Crystal, Space group, System, Method, Remark, Result, experiment
Zn2SeTe, R3m, -1% uniaxial strain along [0001], PBEsol, -, "strain energy 0.752 meV per atom; σ (uniaxial, tension positive) -0.880 GPa", -
Fe5Co2PdNi2, P4/mmm, at 6 GPa, EAM (force field), -, volume 11.4 Å³/atom, -
WSSe, Cm, -0.8% biaxial strain in the (100) plane, GFN1-xTB (tight binding), doubtful, direction-averaged hole mass mh (harmonic mean) 0.820 mₑ, -
Pb2BiNbO6, Amm2, -, PBEsol, doubtful: it includes the strain energy of another functional's geometry, ΔHf -1.71 eV per atom, -
MgRuP2, R3m, -, LDA, -, ΔHf -0.03 eV per atom, -
Zr6CN5, C2/m, +1.5% biaxial strain in the (010) plane, PET-MAD-S 1.6 (machine-learned potential), -, volume 12.6 Å³/atom, -
anatase TiO2, -, at 9 GPa, GW (G0W0@PBE), -, computed energy gap 3.52 eV, "TiO2 (anatase, I41/amd) at ambient pressure: band gap 3.2 eV"
Mg3S2Se, R3, -, r2SCAN, -, ΔHf -1.59 eV per atom, -